Simulation summary

Crystal	Symmetry	Case	Functional	Remark	Result	measured
Sr2AuAs	Fm-3m, cubic	-	PBEsol	-	lowest ω_opt(Γ) (< 0 if imaginary) 62.55 cm⁻¹	-
Ta4WTi	P4/mmm	-	PBEsol	-	ρ(300 K) 36.9 μΩ·cm	-
TaNb3CN3	P3m1, trigonal	-	SevenNet-0 (machine-learned potential)	-	bulk elastic modulus 219 GPa	-
NiPd5Ag2	P2/m, monoclinic	lattice parameters set to Pd5PtAg2 values	PET-OMat-S (machine-learned potential)	without LO-TO splitting	highest optical phonon frequency at Γ 204 cm⁻¹	-
RuPt7	Fm-3m, cubic	-	PBEsol	-	enthalpy of formation 0.03 eV atom⁻¹	-
V5S4	I4/m, tetragonal	-	PBEsol+SOC	-	electronic density of states near the Fermi level (within about 0.2 eV) 0.643 states/eV per atom	-
TiCoPtGa	I-4m2	at 2 GPa	PBEsol	-	lowest ω_opt(Γ) (< 0 if imaginary) 133.2 cm⁻¹	-
HfPt2SSe5	P3m1, trigonal	-	r2SCAN+rVV10	-	lowest ω_opt(Γ) (< 0 if imaginary) 21.26 cm⁻¹	-
TeSe2	C2/m, monoclinic	uniaxial [001] strain of -1%	optB88-vdW	-	elastic strain energy 0.385 meV/atom; stress along the uniaxial loading direction (positive for tension) -0.425 GPa	-
CsNaPH	P3m1, trigonal	external pressure of 1 GPa	PBEsol	-	atomic volume 24.8 Å³/atom	-
Hf2ZrGeO8	C222	-	evGW0@PBEsol	-	calculated energy band gap 6.04 eV	-
PdNi	R-3m, rhombohedral	-	EAM (force field)	-	atomic volume 13.2 Å³/atom	-
HfCu3S4	P-43m, cubic	-	optB88-vdW	doubtful: it includes the strain energy of another functional's geometry	enthalpy of formation -0.74 eV atom⁻¹	-
AuInS2	R-3m	-	PBEsol	-	bulk elastic modulus 66 GPa	-
ZrZn2	P-62m	-	r2SCAN+SOC	-	atomic volume 16.8 Å³/atom	ZrZn2 (Fd-3m): volume 16.86 Å³/atom (diffraction)
hexagonal barium dibromide	-	uniaxial [1-100] strain of +1.5%	PBE0	-	calculated energy band gap 5.64 eV	-
In3AlGa2P5Bi	Cm, monoclinic	-	HSE06	-	calculated energy band gap 0.56 eV	-
PtAuCuZn	Pmmm, orthorhombic	-	PBEsol	without LO-TO splitting	highest optical phonon frequency at Γ 208 cm⁻¹	-
ZrPtS3Te	P3m1, trigonal	(0001) plane strained biaxially by +0.5%	r2SCAN+D3(BJ)	-	calculated lowest direct bandgap 0.708 eV	-
YAgPb2S4	P2/m	-	WC	-	me* 0.28 m0	-
Ge2As2Te5	P-3m1, trigonal	uniaxial [11-20] strain of -2.25%	LDA	without LO-TO splitting	highest optical phonon frequency at Γ 199 cm⁻¹	-
Au2As	Fm-3m, cubic	-	HSE06	-	electronic density of states near the Fermi level (within about 0.2 eV) 0.290 states/eV per atom; avg. Fermi velocity vF 9.676 10⁵ m/s	-
NbCrN	P4/nmm	+2% uniaxial strain along [001], other dimensions held	HSE06	-	lowest ω_opt(Γ) (< 0 if imaginary) 143.5 cm⁻¹	-
LaFe2P2	I4/mmm	at 6 GPa	r2SCAN	without LO-TO splitting	highest optical phonon frequency at Γ 447 cm⁻¹	-